At the r2SCAN+U level, VAsO4 (space group I4_1md) shows an average volume per atom of 9.8 Å³ per atom.

According to r²SCAN, MgIn2Ga (space group P4/mmm) has an average volume per atom of 22.2 Å³ per atom.

At the HSE level, Tc5V5O24 (space group P2_12_12) shows an average volume per atom of 15.6 Å³ per atom.

According to r2SCAN+rVV10, NiYLaS5 (space group C2/m) has an average volume per atom of 20.7 Å³ per atom.

According to r²SCAN, SnAg6Co (space group R-3m) has an average volume per atom of 17.4 Å³ per atom.

According to r2SCAN+rVV10, Au3MoP2 (space group P4/mmm) has an average volume per atom of 15.7 Å³ per atom.

According to r2SCAN+rVV10, Ge2Te (space group Ama2) has an average volume per atom of 26.4 Å³ per atom.

According to r2SCAN+rVV10, La4AsO2 (space group C2/m) has an average volume per atom of 24.3 Å³ per atom.

According to r2SCAN+rVV10, MnAg2Se3S (space group P2_1) has an average volume per atom of 21.7 Å³ per atom.

At the r2SCAN+rVV10 level, HfMnCu2S4 (space group C2/c) shows an average volume per atom of 17.9 Å³ per atom.

At the r2SCAN+rVV10 level, AlScNiS4 (space group P4/nmm) shows an average volume per atom of 17.4 Å³ per atom.

According to r2SCAN+rVV10, MoOCl2 (space group Immm) has an average volume per atom of 19.4 Å³ per atom.

At the MS2 level, ZrPt3 (space group R-3m) shows an average volume per atom of 15.9 Å³ per atom. In experiments on ZrPt3 (Pm-3m), the volume is 15.88 Å³/atom (diffraction).

According to r2SCAN+rVV10, MnCrAsF (space group Pmmn) has an average volume per atom of 14.4 Å³ per atom.

According to r2SCAN+U+rVV10, Sn2VO6 (space group P21/c) has an average volume per atom of 11.2 Å³ per atom.

According to r²SCAN, Cu4Ti3O8 (space group P2/c) has an average volume per atom of 12.0 Å³ per atom.